* B11 TiAu: rSCAN volume 16.9 A^3/atom [observed: TiAu (Pm-3m): volume 17.23 Å³/atom (diffraction)]
* MgZnSSe (space group Pm), -0.8% biaxial strain in the (001) plane: PBEsol volume 22.3 A^3/atom